Within G0W0@HSE06, Cu2Cd3O5 (Immm) is found to have a minimum direct quasiparticle gap within a single spin channel (G_0W_0, HSE06 starting point) of 2.51 eV, a CBM exchange splitting (G0W0, HSE06 starting point) of 0.00 eV, an Eg (G0W0/HSE06) of 1.85 eV and a splitting between majority- and minority-spin valence band edges in HSE06-based G0W0 of 0.00 eV.
orthorhombic SrCuO2 (No. 63) was studied in G0W0@HSE06, where its minimum direct quasiparticle gap within a single spin channel (G_0W_0, HSE06 starting point) equals 4.77 eV, its CBM exchange splitting (G0W0, HSE06 starting point) equals 0.00 eV, its Eg (G0W0/HSE06) equals 4.42 eV and its splitting between majority- and minority-spin valence band edges in HSE06-based G0W0 equals 0.00 eV. Measurements on it find an optical gap of 1.42 eV (roughly, for light polarised along the Cu–O chains, at 300 K, by optical absorption and photoreflectance, on a single crystal).
triclinic Fe9O10 (No. 2) was studied in G0W0@HSE06, where its minimum direct quasiparticle gap within a single spin channel (G_0W_0, HSE06 starting point) equals 1.67 eV, its CBM exchange splitting (G0W0, HSE06 starting point) equals 0.91 eV, its Eg (G0W0/HSE06) equals 1.62 eV and its splitting between majority- and minority-spin valence band edges in HSE06-based G0W0 equals 0.13 eV.
Within G0W0@HSE06, LaCuO3 (R-3c) is found to have a minimum direct quasiparticle gap within a single spin channel (G_0W_0, HSE06 starting point) of 2.81 eV, a CBM exchange splitting (G0W0, HSE06 starting point) of 0.00 eV, an Eg (G0W0/HSE06) of 2.31 eV and a splitting between majority- and minority-spin valence band edges in HSE06-based G0W0 of 0.00 eV.